Computed values

compound & symmetry & system & expt. & theory & remark & mean atomic volume [Å3/atom] \\
\hline
KRhSe2 & R-3m & - & - & HSE06 hybrid DFT & - & 23 \\
ZnTa$_{2}$O$_{6}$ (zinc tantalum oxide) & C2 & +2.4% biaxial strain in the (001) plane & unstrained ZnTa2O6 (Pbcn): volume 11.32 Å³/atom (diffraction) & PET-MAD-S 1.6 (machine-learned potential) & - & 13 \\
MoMnFeZn intermetallic & F$\bar{4}$3m & - & - & DFT (PBEsol) & - & 12 \\
Y$_{2}$CoNi$_{4}$Si$_{3}$ (yttrium cobalt nickel silicide) & P$\bar{4}$m2 & - & - & r2SCAN meta-GGA & - & 15 \\
ZrCu$_{4}$Cd intermetallic & F$\bar{4}$3m & - & - & PET-OMat-S (machine-learned potential) & - & 15 \\
Rb$_{2}$KNbO$_{4}$ (rubidium potassium niobium oxide) & I$\bar{4}$2m & - & - & DFT (PBEsol) & - & 23 \\
MgHgTe$_{2}$ (magnesium mercury telluride) & Pmn2$_{1}$ & +0.75% uniaxial strain along [010] & - & PET-OMAD-S (machine-learned potential) & - & 34 \\
PbH3Cl & Cmc21 & - & - & HSE06+D3 & - & 19 \\
RuPt$_{6}$Ag$_{3}$ intermetallic & P3m1 & - & - & r2SCAN meta-GGA & - & 16 \\
double perovskite Ba$_{2}$MnMoO$_{6}$ & - & - & volume 13.69 Å³/atom (diffraction) & DFT (PBEsol) & doubtful & 13 \\
C7H8S & P21 & - & - & r2SCAN+D3(BJ) & - & 10 \\
Ga$_{5}$Al$_{2}$As$_{5}$Sb$_{2}$ & R3m & - & - & SG4 & - & 24 \\
Ti$_{3}$Fe$_{4}$Sn intermetallic & P4/mmm & - & - & r2SCAN meta-GGA & - & 13 \\
Mg$_{2}$GeTe$_{4}$ & I$\bar{4}$2m & - & - & WC & - & 34 \\
Sn2Si4GeC & Pm & at 1.5 GPa & - & PET-OMat-S (machine-learned potential) & - & 21 \\
AlGaO$_{3}$ (aluminum gallium oxide) & C2/c & -1.6% biaxial strain in the (001) plane & - & DFT (PBEsol) & - & 10 \\
C$_{6}$H$_{12}$N$_{2}$Te$_{4}$Sn & C2/c & - & - & r2SCAN+rVV10 & - & 15 \\
FeSbTe & P2$_{1}$/c & +0.75% uniaxial strain along [100] & - & HSE06 hybrid DFT & - & 20 \\
Sn$_{3}$GeSe$_{4}$ & P2/c & - & - & DFT (PBEsol) & - & 25 \\
AlGa3AsSb3 & P3m1 & +1% biaxial strain in the (0001) plane & - & DFT (PBEsol) & - & 28 \\
IrGa$_{2}$O$_{6}$ (iridium gallium oxide) & Pnnm & -1% uniaxial strain along [100] & - & r2SCAN meta-GGA & - & 11 \\
CaRh$_{2}$Sn$_{7}$ intermetallic & I4/mmm & - & - & r2SCAN+rVV10 & - & 23 \\
ZrPtS$_{4}$ (zirconium platinum sulfide) & P2/m & - & - & PET-OMat-S+D3(BJ) (machine-learned potential) & - & 20 \\
Nb$_{2}$Sn intermetallic & P6$_{3}$/mmc & - & - & MACE-MPA-0 (machine-learned potential) & - & 19 \\
Sr2Cu2O5 & Pbam & - & - & HSE06 hybrid DFT & - & 12 \\
MgV$_{2}$S$_{4}$ (magnesium vanadium sulfide) & Imm2 & at 4 GPa & - & DFT (PBEsol) & - & 16 \\
TiZr$_{2}$Ru$_{4}$Ge$_{2}$Si$_{2}$ & Immm & - & - & PET-OMAD-S (machine-learned potential) & - & 15 \\
Sc2SiSe & R-3m & +1.5% uniaxial strain along [11-20] & - & DFT (PBEsol) & - & 20 \\
Cu2ZnO4 & I41/a & - & - & DFT (PBEsol) & - & 10 \\
IrAgS$_{4}$ (iridium silver sulfide) & P2/m & - & - & PBE0 & - & 19 \\
1T''-VTe$_{2}$ & - & +1% biaxial strain in the (010) plane & - & r2SCAN+D3(BJ) & - & 25 \\
cubic perovskite CaCrO$_{3}$ & - & - & - & r2SCAN+rVV10 & not the ground state & 10 \\